First-principles data

* CsPbFBr₂ (No. 123), uniaxial strain ∥ [110]: -2.25%: DFT-LDA average strain perpendicular to the loading direction 0.919 %
* CaTiO₂Se (No. 25): HSE03 theoretical min. direct gap 2.491 eV
* BaCuP (No. 194): rev-vdW-DF2 cell volume per atom 23.7 Å³/atom
* GeSiO₄ (No. 109), uniaxial strain ∥ [001]: +0.75%: GGA-PBEsol average strain perpendicular to the loading direction -0.247 %
* CdHgZnS₃ (No. 156): Stillinger-Weber (force field) C44 29.31 GPa, Poisson's ratio (Voigt–Reuss–Hill average) 0.311, longitudinal sound velocity vl (polycrystalline) 4.650 km/s, speed of sound (shear waves, polycrystal) 2.437 km/s, Debye temperature ΘD from the average sound velocity 284.9 K
* Cu₄In₇Sb (No. 160): GGA-PBE DOS within ~0.4 eV of EF 0.355 states/eV per atom
* hcp yttrium (No. 194): revPBE cell volume per atom 33.6 Å³/atom; vs experiment: volume = 33.01 Å³/atom (diffraction)
* W₂AuAl₅ (No. 123), (001)-plane biaxial strain: +1.5%: GGA-PBEsol (remark: doubtful) DOS within ~0.2 eV of EF 0.209 states/eV per atom
* half-Heusler lithium zinc phosphide: GGA-PBE a-axis length 5.742 Å, mass density 3.623 g cm⁻³, mean nearest-neighbour distance 2.487 Å, shortest center-to-vertex distance in the Zn coordination polyhedron 2.487 Å, first-shell Zn bond distance (max.) 2.487 Å; vs experiment: a = 5.78 Å (antifluorite type)
* CaLa₃As₃S (No. 187): MACE-MPA-0 (machine-learned potential) enthalpy of formation -1.41 eV/atom
* Pb3HfTi2O9 (Pm): r2SCAN meta-GGA (remark: doubtful) harmonic average of the effective mass of holes over crystal directions 0.527 m_e
* 6H-SiC (P63mc), started as P63mc (form 2): GGA-PBEsol total energy with respect to the P63mc structure (form 1) 0.18 meV/atom